Computed values

WC gives GeSnO4 (#115) a volume of 10.6 A^3/atom. SevenNet-l3i5 (machine-learned potential) gives 4H-BaRuO3 (P63/mmc) a volume of 14.1 A^3/atom. Measurements on BaRuO3 (R-3m) find a volume of 13.78 Å³/atom (diffraction). PBE+D3(BJ) gives 1T-hafnium(IV) sulfide a volume of 21.6 A^3/atom. MACE-MPA-0 (machine-learned potential) gives Pb2RuNbO6 (#123) (-1% biaxial strain parallel to (001)) a volume of 13.4 A^3/atom. SCAN predicts that AlB3N4 (#115) (-1.5% biaxial strain parallel to (110)) has a volume of 6.8 A^3/atom. SevenNet-l3i5 (machine-learned potential) gives anti-Ruddlesden–Popper Ba4As2O (#139) a volume of 34.0 A^3/atom. r²SCAN gives PbPd2O3 (Cmmm) a volume of 14.8 A^3/atom. SevenNet-l3i5 (machine-learned potential) gives LaBiAl2O6 (#155) a volume of 11.1 A^3/atom. GGA-PBEsol gives CdZnSeTe (P3m1) (+0.8% uniaxial strain along [11-20]) a volume of 28.2 A^3/atom. PET-OMat-S (machine-learned potential) predicts that Cd4SSe2Te (#156) (-0.75% biaxial strain parallel to (0001)) has a volume of 30.2 A^3/atom. GGA-PBE predicts that Ni2B (dinickel boride) (#140) (+2% biaxial strain parallel to (100)) has a volume of 9.0 A^3/atom. In the lab, unstrained Ni2B (I4/mcm) shows a volume of 8.82 Å³/atom (diffraction). WC gives Si3C5 (#215) a volume of 9.1 A^3/atom. r²SCAN gives BaTaO3 (#221) a volume of 13.7 A^3/atom. GGA-PBE gives Sr2HfSnO6 (P4/mmm) a volume of 14.0 A^3/atom. r²SCAN gives Ti5NbC3N3 (#8) (under uniaxial strain of -2.4% in the [100] direction) a volume of 9.9 A^3/atom. PBE+U predicts that double perovskite Ca2NiWO6 has a volume of 11.9 A^3/atom. When it is measured, the volume is 11.50 Å³/atom (diffraction). LDA gives Ga7AlSb8 (Pmm2) (-0.8% biaxial strain in the (001) plane) a volume of 27.6 A^3/atom. LDA predicts that SnCl3 (#162) has a volume of 25.2 A^3/atom. LDA predicts that Sn2OF5 (C2/m) has a volume of 13.6 A^3/atom. In the lab, it shows a volume of 14.19 Å³/atom (293 K, diffraction). GGA-PBEsol predicts that Pb2ZrTiO6 (Pmm2) (+1% biaxial strain in the (010) plane) has a volume of 13.8 A^3/atom. PBE+U predicts that Ba2LaMnO5 (#4) has a volume of 18.8 A^3/atom. PET-OMat-S (machine-learned potential) predicts that GaAl4P4As (R3m) (at 8 GPa) has a volume of 19.6 A^3/atom. MACE-MPA-0 (machine-learned potential) predicts that NbRuCuAl (#47) (+0.8% biaxial strain parallel to (001)) (remark: doubtful: it relaxed to a cell whose proportions differ from the given one's by over 8%) has a volume of 14.7 A^3/atom. r²SCAN predicts that chalcopyrite cadmium tin diarsenide (#122) has a volume of 28.3 A^3/atom. GGA-PBEsol gives hexagonal molybdenum monophosphide (under uniaxial strain of -1% in the [11-20] direction) a volume of 14.1 A^3/atom. In experiments on unstrained MoP (P-6m2), the volume is 14.35 Å³/atom (diffraction). PET-MAD-S 1.6 (machine-learned potential) gives InGaP2 (#156) (P3m1 ordering, 12% unlike pairs) a volume of 23.0 A^3/atom. PET-OMat-S (machine-learned potential) predicts that SiGe (#156) has a volume of 22.0 A^3/atom. MACE-MPA-0+D3(BJ) (machine-learned potential) predicts that SrZrO3 (Imma) has a volume of 14.2 A^3/atom. Experimentally, SrZrO3 (Pnma) has a volume of 13.79 Å³/atom (diffraction). CHGNet 0.3.0 (machine-learned potential) gives Cr6Cu2CN (#225) (+3.6% biaxial strain parallel to (111)) a volume of 11.3 A^3/atom. GGA-PBE predicts that Ti3V2Si3 (#193) (-1.5% biaxial strain parallel to (10-10)) has a volume of 14.1 A^3/atom. GGA-PBEsol predicts that KInP2S7 (#5) has a volume of 24.7 A^3/atom. When KInP2S7 (C2) is measured, the volume is 24.74 Å³/atom (diffraction). GGA-PBEsol predicts that Ti2Nb3VN6 (P3m1) (+1% biaxial strain in the (0001) plane) has a volume of 9.9 A^3/atom.